DFT-PBE gives rock-salt ScP (space group #225) a bulk modulus of 98 GPa.

DFT-r2SCAN predicts that GeSi$_3$ (space group #156) has a lowest optical phonon at the zone centre (negative if imaginary) of 93.08 cm⁻¹.

MACE-MPA-0 (machine-learned potential) gives VNiSi (space group #216) a shear modulus (Hill average) of 61.04 GPa, a Young's modulus (Hill average) of 163.3 GPa, an elastic constant C11 of 228.8 GPa, an elastic constant C12 of 137.0 GPa, an elastic constant C44 of 73.83 GPa and a Poisson's ratio (Hill average) of 0.338.

rev-vdW-DF2 predicts that WMo$_3$Te$_8$ (space group #44) (+1% uniaxial deformation along [100], cell otherwise fixed) has a hole mass (harmonic mean over directions) of 1.439 m_e, an energy relative to the unstrained cell of 0.906 meV/atom and a uniaxial stress, positive in tension of 1.219 GPa.

DFT-PBE predicts that RbNaHI (space group #99) has a density of 2.792 g/cm³, a mean distance to the nearest neighbour of 2.685 Å, a lattice constant a of 4.342 Å, a lattice constant c of 7.456 Å and a mean distance from the Rb site to its 4 nearest neighbours of 3.130 Å.

MACE-MPA-0 (machine-learned potential) predicts that TiMnS$_4$ (space group #14) has a volume of 16.3 Å³ per atom.

SevenNet-l3i5 (machine-learned potential) predicts that Li$_2$TaNbSe$_6$ (space group #83) has a lowest optical phonon at the zone centre (negative if imaginary) of -106.0 cm⁻¹.

DFT-PBEsol gives VNbS$_4$ (space group #10) an energy of formation of -0.92 eV per atom.

DFT-r2SCAN gives NiAs-type NiTe (space group P63/mmc) a volume of 18.2 Å³ per atom. In the lab, it shows a volume of 18.15 Å³/atom (diffraction).

DFT (LDA) predicts that Sn$_4$C$_3$Ge (space group #156) ((11$\bar{2}$0) in-plane biaxial strain of -1.5%) has a volume of 17.4 Å³ per atom.

DFT-PBEsol predicts that an isolated sheet of TaNbS$_2$Te$_2$ has a density of states within about 0.2 eV of the Fermi level of 0.839 states/eV per atom.

HSE06@PBE predicts that an isolated sheet of MoTe$_2$ has an ionization potential of 4.97 eV.

DFT-PBEsol predicts that MnTe (space group #194) ((0001) in-plane biaxial strain of +2%) has a volume of 21.6 Å³ per atom. Experiment gives unstrained MnTe (Fm-3m) a volume of 26.73 Å³/atom (diffraction).

PET-OMAD-S (machine-learned potential) gives WMoO$_6$ (space group #38) a volume of 14.0 Å³ per atom.

DFT-PBEsol gives MoRu (space group #187) (+2.4% (0001) biaxial strain, out-of-plane dimension fixed) a density of states within about 0.2 eV of the Fermi level of 1.020 states/eV per atom, a mean Fermi velocity of 4.540 10⁵ m/s, an energy relative to the unstrained cell of 34.87 meV/atom and a mean in-plane stress, positive in tension of 14.97 GPa.

DFT-PBE predicts that Ag$_2$CuIn$_3$Sn$_2$ (space group #6) (+1.5% [010]/[100] shear strain) has a density of states within about 0.2 eV of the Fermi level of 0.377 states/eV per atom, an energy relative to the unstrained cell of 0.065 meV/atom and a shear stress of 0.086 GPa.

DFT-PBEsol predicts that YMn2Si2 (space group No. 139) has a volume of 15.1 Å³ per atom.

PET-OMAD-S (machine-learned potential) gives RuPdNi$_2$Si$_4$ (space group #6) (+0.75% strain applied along the [010] axis) an energy relative to the unstrained cell of 0.217 meV/atom and a uniaxial stress, positive in tension of 0.702 GPa.

r2SCAN+D3(BJ) gives NaHZr2O5 (space group Cm) a mean distance from the Zr site to its 4 nearest neighbours of 2.043 Å.

DFT-PBEsol gives Pb2HfTiO6 (space group Pmm2) (remark: doubtful) a mean electron mass of 1.02 electron masses.

DFT-r2SCAN predicts that MgCr$_4$O$_7$ (space group #15) has a net moment of 1.00 μB per atom.

PET-MAD-S 1.6 (machine-learned potential) predicts that Al$_2$NP (space group #156) ((10$\bar{1}$0) in-plane biaxial strain of +1.2%) has a volume of 15.1 Å³ per atom.

WC predicts that CsCu$_2$F$_3$ (space group #63) has an energy of formation of -1.56 eV per atom.

rev-vdW-DF2 gives Ge2SbGaTe5 (space group P3m1) (+1.5% biaxial strain in the (0001) plane) a volume of 28.7 Å³ per atom.